DFT results

When MgHfO3 (space group R32) is calculated with PET-OMAD-S (machine-learned potential) (remark: without LO-TO splitting), the highest phonon wavenumber at q = 0 (without LO–TO splitting) is 744 cm^-1.

We ran DFT-r2SCAN on hexagonal ScSeF (space group P6_3/mmc) and found that its electron band mass is 0.41 mₑ.

When rhombohedral HgCdO2 (space group R-3m) is calculated with DFT-PBEsol, the volume is 16.2 Å3/atom. Measurements on HgCdO2 (C2/m) find a volume of 15.04 Å³/atom (diffraction).

When cubic Cu4AgTi (space group F-43m) (+1.5% [001]/[110] shear strain) is calculated with DFT-r2SCAN, the electronic DOS in a window of about ±0.2 eV centered on the Fermi energy is 0.654 states/eV per atom, the elastic strain energy is 0.761 meV/atom and the τ_shear is 1.195 GPa.

When tetragonal AgRbS (space group P4/nmm) is calculated with DFT-HSE06, the calculated band gap is 1.60 eV.

When monoclinic Sr2Ra4Se5S (space group C2/m) is calculated with DFT-PBEsol (remark: doubtful), the direction-averaged hole mass m_h (harmonic mean) is 0.455 mₑ.

We ran HSEsol on orthorhombic Pt2RuIrO8 (space group Immm) (remark: doubtful: the cells may be in different spin or electronic states, so their differences needn't come from the stated change) and found that its maximum zone-centre vibrational frequency of the computational cell is 832.6 cm^-1.

When monoclinic Pb3Sr2BaSe6 (space group C2/m) is calculated with EV93, the electron band mass is 0.28 mₑ.

When rhombohedral Ga4ZnP4S (space group R3m) is calculated with DFT-HSE06, the calculated band gap is 2.28 eV.

We ran DFT-r2SCAN on Ca4Al3GaAs4O4 (space group P1) (remark: without LO-TO splitting) and found that its highest phonon wavenumber at q = 0 (without LO–TO splitting) is 675 cm^-1.

When HfZr3O (space group Pm-3m) is calculated with PET-OMAD-S (machine-learned potential), the incompressibility is 125 GPa.

We ran DFT-HSE06 on monoclinic AlGaIn3As5 (space group Cm) (at a pressure of 4 GPa) and found that its a-axis lattice constant is 13.67 Å, its lattice parameter b is 4.113 Å, its c-axis lattice parameter is 10.09 Å, its ρ is 5.485 g/cm³, its average nearest-neighbour interatomic distance is 2.469 Å and its avg. NN distance at the As site (4 neighbors) is 2.525 Å.

We ran DFT-HSE06 on Sc4TiVNi6 (space group C2/m) (at 15 GPa) (remark: without LO-TO splitting) and found that its highest phonon wavenumber at q = 0 (without LO–TO splitting) is 317 cm^-1.

We ran MACE-MPA-0 (machine-learned potential) on ScZrCdZn (space group P4mm) (remark: without LO-TO splitting) and found that its highest phonon wavenumber at q = 0 (without LO–TO splitting) is 180 cm^-1.

When wurtzite indium(III) phosphide (uniaxially strained by +1.5% along [1-100]) is calculated with Vashishta (force field), the minimum optical phonon frequency ω_min at the Γ point (imaginary modes negative) is 71.06 cm^-1.

We ran vdW-DF-C09 on tetragonal Ru6WNbSi4 (space group I4/mmm) and found that its electronic DOS in a window of about ±0.4 eV centered on the Fermi energy is 0.499 states/eV per atom.

When orthorhombic InRuMg2 (space group Imm2) is calculated with DFT-r2SCAN, the EPC constant λ is 0.321 and the electron mean free path at 300 K is 7.971 nm.

We ran MS-PBEl on rhombohedral AgFeCa2O6 (space group R-3) (in the Sr2FeAgO6 lattice) and found that its magnetic moment is 0.38 Bohr magnetons per atom.

When Ti2PtNiGe2 (space group R3m) (+2% uniaxial strain along [0001]) is calculated with DFT-r2SCAN, the elastic strain energy is 4.606 meV/atom and the uniaxial stress (tension positive) is 4.525 GPa.

We ran PET-OMat-S+D3(BJ) (machine-learned potential) on monoclinic SbNS2F6 (space group C2/m) and found that its minimum optical phonon frequency ω_min at the Γ point (imaginary modes negative) is 32.68 cm^-1.

When Ca2HgNSb (space group P4/mmm) is calculated with DFT-PBEsol, the electronic DOS in a window of about ±0.2 eV centered on the Fermi energy is 0.275 states/eV per atom, the modulus of rigidity (Hill average) is 36.67 GPa, the E_VRH is 92.99 GPa, the C11 is 123.0 GPa, the C12 is 25.04 GPa and the C13 is 48.49 GPa.

When hexagonal Ga3AuMg3Ge2 (space group P-62m) is calculated with r2SCAN+SOC, the formation enthalpy is -0.24 eV atom⁻¹.

When hexagonal AlInSc4 (space group P-6m2) is calculated with TM, the electronic DOS in a window of about ±0.2 eV centered on the Fermi energy is 1.306 states/eV per atom.

We ran r2SCAN+rVV10 on rhombohedral Ge2InSbSe5 (space group R3m) (remark: doubtful: so small a gap may close between the k-points) and found that its calculated band gap is 0.02 eV.